{"compound": "Ag3PSe4", "space_group": "P-43m", "method": "MACE-MPA-0 (machine-learned potential)", "remark": "without LO-TO splitting", "highest Γ-point phonon frequency [cm^-1]": 319}
{"compound": "C48H20Cl4", "space_group": "P-1", "system": "P = 2 GPa", "method": "r2SCAN+D3(BJ)", "remark": "without LO-TO splitting", "highest Γ-point phonon frequency [cm^-1]": 3304}
{"compound": "C46H26Br6N8O12", "space_group": "P-1", "system": "P = 1.5 GPa", "method": "r2SCAN+D3(BJ)", "remark": "without LO-TO splitting", "highest Γ-point phonon frequency [cm^-1]": 3364}
{"compound": "ZrPtSb", "space_group": "Pnma", "method": "PET-OMat-S (machine-learned potential)", "remark": "without LO-TO splitting", "highest Γ-point phonon frequency [cm^-1]": 208}
{"compound": "Ag8Al", "space_group": "I4/mmm", "method": "GGA-PBEsol", "remark": "without LO-TO splitting", "highest Γ-point phonon frequency [cm^-1]": 202}
{"compound": "Sr2CuPAs", "space_group": "Cmc2_1", "method": "GGA-PBEsol", "remark": "without LO-TO splitting", "highest Γ-point phonon frequency [cm^-1]": 341}
{"compound": "CuTa3Nb2Ru6", "space_group": "P4mm", "method": "GGA-PBEsol", "remark": "without LO-TO splitting", "highest Γ-point phonon frequency [cm^-1]": 243}
{"compound": "Mg3ErTe4", "space_group": "Cmmm", "method": "PET-OMat-S (machine-learned potential)", "remark": "without LO-TO splitting", "highest Γ-point phonon frequency [cm^-1]": 233}
{"compound": "CH7Ga3O", "space_group": "P-1", "method": "r2SCAN+D3(BJ)", "remark": "without LO-TO splitting", "highest Γ-point phonon frequency [cm^-1]": 2184}
{"compound": "SrScPt2Ga2", "space_group": "P-3m1", "method": "SevenNet-l3i5 (machine-learned potential)", "remark": "without LO-TO splitting", "highest Γ-point phonon frequency [cm^-1]": 202}
{"compound": "Mn2Mo", "space_group": "C2/m", "method": "GGA-PBEsol", "remark": "without LO-TO splitting", "highest Γ-point phonon frequency [cm^-1]": 286}
{"compound": "RbUF6", "space_group": "R-3", "method": "GGA-PBEsol", "remark": "without LO-TO splitting", "highest Γ-point phonon frequency [cm^-1]": 593}
{"compound": "TiWRu3Co3", "space_group": "P-4m2", "method": "MACE-MPA-0 (machine-learned potential)", "remark": "without LO-TO splitting", "highest Γ-point phonon frequency [cm^-1]": 220}
{"compound": "ordered In0.125Al0.875P0.25As0.75", "space_group": "Pm", "method": "PET-OMAD-S (machine-learned potential)", "remark": "without LO-TO splitting", "highest Γ-point phonon frequency [cm^-1]": 428}
{"compound": "rorisite (CaFCl)", "space_group": "P4/nmm", "system": "+2.4% biaxial strain in the (001) plane", "method": "r²SCAN", "remark": "without LO-TO splitting", "highest Γ-point phonon frequency [cm^-1]": 336}
{"compound": "Pb4Ga4GeS12", "space_group": "P-42_1c", "system": "(001) biaxial strain, ε = +1.2%", "method": "GGA-PBEsol", "remark": "without LO-TO splitting", "highest Γ-point phonon frequency [cm^-1]": 393}
{"compound": "VCrCo6", "space_group": "P-6m2", "method": "r²SCAN", "remark": "without LO-TO splitting", "highest Γ-point phonon frequency [cm^-1]": 321}
{"compound": "SrCuSb", "space_group": "P4/nmm", "method": "GGA-PBEsol", "remark": "doubtful: differences from other cells or methods may come from unequal k-meshes, smearings or other settings; without LO-TO splitting", "highest Γ-point phonon frequency [cm^-1]": 156}
{"compound": "NaBiSTe", "space_group": "R3m", "method": "optPBE-vdW", "remark": "without LO-TO splitting", "highest Γ-point phonon frequency [cm^-1]": 192}
{"compound": "carbon dioxide", "space_group": "Cmce", "system": "P = 0.5 GPa", "method": "DFT-LDA", "remark": "without LO-TO splitting", "highest Γ-point phonon frequency [cm^-1]": 2395, "observed": "CO2 (alpha-CO2 (cubic), Pa-3): highest zone-centre phonon = 2344 cm⁻¹ (film, 65 K, infrared transmission spectroscopy)"}
{"compound": "Cs2CuNiCl6", "space_group": "P-3m1", "method": "PET-OMat-S (machine-learned potential)", "remark": "without LO-TO splitting", "highest Γ-point phonon frequency [cm^-1]": 245}
{"compound": "CrTi3P4", "space_group": "P2/m", "method": "PET-OMat-S (machine-learned potential)", "remark": "not the ground state; without LO-TO splitting", "highest Γ-point phonon frequency [cm^-1]": 366}
{"compound": "Co2Ni2AgAl5", "space_group": "P2/m", "method": "SevenNet-l3i5 (machine-learned potential)", "remark": "without LO-TO splitting", "highest Γ-point phonon frequency [cm^-1]": 355}
{"compound": "Nb2Co5NiAl4", "space_group": "I4/mmm", "method": "PET-OMat-S (machine-learned potential)", "remark": "without LO-TO splitting", "highest Γ-point phonon frequency [cm^-1]": 382}
{"compound": "SnPtO4", "space_group": "P2/m", "method": "SevenNet-l3i5 (machine-learned potential)", "remark": "doubtful; without LO-TO splitting", "highest Γ-point phonon frequency [cm^-1]": 711}
{"compound": "ordered NbCoSi0.5Ge0.5", "space_group": "P-4m2", "method": "GGA-PBEsol", "remark": "without LO-TO splitting", "highest Γ-point phonon frequency [cm^-1]": 358}
{"compound": "Fe2Co7Pt3", "space_group": "Cm", "method": "EAM (force field)", "remark": "without LO-TO splitting", "highest Γ-point phonon frequency [cm^-1]": 294}
{"compound": "AlB4P4Sb", "space_group": "Imm2", "method": "MACE-MPA-0 (machine-learned potential)", "remark": "without LO-TO splitting", "highest Γ-point phonon frequency [cm^-1]": 525}
{"compound": "Ru3Ge", "space_group": "Pm-3m", "method": "SevenNet-l3i5 (machine-learned potential)", "remark": "without LO-TO splitting", "highest Γ-point phonon frequency [cm^-1]": 200}
{"compound": "In2Al4As3Bi3", "space_group": "P3m1", "method": "vdW-DF2", "remark": "without LO-TO splitting", "highest Γ-point phonon frequency [cm^-1]": 309}
{"compound": "LaCuGe", "space_group": "P-6m2", "system": "(0001) biaxial strain, ε = -0.75%", "method": "WC", "remark": "without LO-TO splitting", "highest Γ-point phonon frequency [cm^-1]": 251}
{"compound": "CsLiGeF6", "space_group": "P312", "method": "PET-MAD-S 1.6 (machine-learned potential)", "remark": "without LO-TO splitting", "highest Γ-point phonon frequency [cm^-1]": 604}